DFT results

| Crystal | Symmetry | Case | observed | Theory | Remark | Result |
|---|---|---|---|---|---|---|
| Pd₅InGe | P4/mmm | - | - | r2SCAN meta-GGA | - | density 10.58 g/cm^3; energy relative to competing phases -13 meV atom⁻¹; cohesive energy E_c 4.34 eV/atom; density of states at the Fermi energy 0.28 per eV per atom |
| Cu2SeBr | I-42d | - | - | HSE06+D3 | - | net magnetization 0.23 μB per atom |
| WCo23Rh24As24 | Pm | - | - | r2SCAN meta-GGA | - | volume per atom 13.1 A^3/atom |
| Al₂Hf₅N₃ | R3̄m | - | - | r2SCAN+rVV10 | - | formation energy -1.37 eV/atom |
| Ba₂PdCu | R3m | - | - | r2SCAN+rVV10 | - | rigidity modulus 7 GPa; Young's modulus of elasticity 18 GPa |
| PrRh₂Si₂ | I4/mmm | - | - | r2SCAN meta-GGA | - | bulk modulus K 145 GPa |
| barite-type barium manganate(VI) | - | (210) slab | - | r2SCAN meta-GGA | - | surface energy 0.35 J/m2 |
| cadmium metavanadate (CdV₂O₆) | C2/m | - | - | HSE06 hybrid DFT | - | calculated band gap 4.29 eV |
| δ-calcium tellurite | - | fluorine-on-oxygen substitution (FO) | - | the study of a defect in HSE06 (with r2SCAN+rVV10's lattice and size correction) | - | defect acceptor charge transition level (CTL) relative to E_V from the HSE06 hybrid functional 2.94 eV; HSE06-calculated depth ΔE of the deepest defect level from the closer of E_c and E_v 1.92 eV; dopant donor level below the CBM (HSE06) 1.92 eV |
| Fe3Co3Ga2 | Pmmm | - | - | r2SCAN meta-GGA | - | bulk modulus K 174 GPa |
| Ti₆O₇ | C2/m | - | - | r2SCAN meta-GGA | - | rigidity modulus 97 GPa; Young's modulus of elasticity 252 GPa |
| (113) Pt₅GaP surface | P4/mmm | - | - | r2SCAN meta-GGA | - | surface energy 1.47 J/m2 |
| Hf2Sn | I4/mcm | (211) surface | - | r2SCAN meta-GGA | - | surface energy 1.60 J/m2 |
| gadolinium trifluoride (GdF₃) | Fm3̄m | - | GdF3 (Pnma): saturation moment per atom = 1.75 μB (powder, 2 K, VSM magnetometry) | r2SCAN meta-GGA | the magnetic order is undecided | highest magnetic moment on any atom 6.91 Bohr magnetons; saturation magnetization 1.86 T; E(lowest non-FM order) − E(FM) 0.0 meV per magnetic atom |
| foordite (tin niobate) | - | - | volume = 12.87 Å³/atom (diffraction) | r2SCAN+rVV10 | - | volume per atom 12.8 A^3/atom |
| HfTaSe₄ | C2/m | - | - | r2SCAN+rVV10 | - | interlayer sliding barrier 2.63 meV/Å²; interlayer slip barrier (harder-to-shear interface if there are two) 2.63 meV/Å² |
| SmBi₃O₆ | R3 | - | - | r2SCAN meta-GGA | - | formation energy -1.84 eV/atom |
| CaTiO3 | R-3 | - | CaTiO3 (orthorhombic perovskite, Pnma): density = 4.03 g/cm³ (from X-ray cell) | r2SCAN+U | - | density 3.72 g/cm^3; energy relative to competing phases 46 meV atom⁻¹ |
| CrBr2Cl | C2/m | - | - | r2SCAN+rVV10 | - | rigidity modulus 12 GPa; Young's modulus of elasticity 31 GPa |
| (213̄0) Nb₅Ge₃C surface | P6₃/mcm | - | - | r2SCAN meta-GGA | - | surface energy 2.18 J/m2 |
| (112̄0) CuGeAsS surface | R3m | - | - | r2SCAN meta-GGA | on (11−20), O next to Ge, H to As | r2SCAN activation energy for dissociation of adsorbed H₂O 0.62 eV; H₂O dissociation TS energy (r2SCAN) -0.09 eV; dissociative chemisorption energy of H₂O with fragments on neighbouring sites at the r²SCAN level -0.88 eV |
| thallium gallium ditelluride (TlGaTe₂) | I4/mcm | (110) slab | - | r2SCAN meta-GGA | - | surface energy 0.16 J/m2 |
| (0001) ThNi₄B surface | P6/mmm | without spin polarization | - | r2SCAN meta-GGA | - | surface energy 1.85 J/m2 |
| ordered Bi₂Te₁.₅Se₁.₅ | R3m | - | - | vdW-DF-cx | - | formation energy -0.31 eV/atom |